Simulation summary

## MgCdGa2Al2O8 in Imm2, -2% uniaxial strain along [100]
MS2 results
electron band mass: 0.29 m0

## CaFe₂O₄ in Cmcm, #63, +2% strain applied along the [001] axis
SevenNet-0 (machine-learned potential) results
average volume per atom: 11 A^3/atom

## LiBaBi in P6̄2m, #189, -1% strain applied along the [0001] axis
PBE results
average transverse strain: 0.352 %

## RhMn in Pm3̄m, #221
PBE results
remark: not the ground state
density ρ: 9.378 g/cm3
mean nearest-neighbour distance: 2.628 Å
unit-cell edge length a: 3.035 Å
mean distance between the rhodium site and the 12 closest atoms: 2.764 Å
expt.: a = 3.044 Å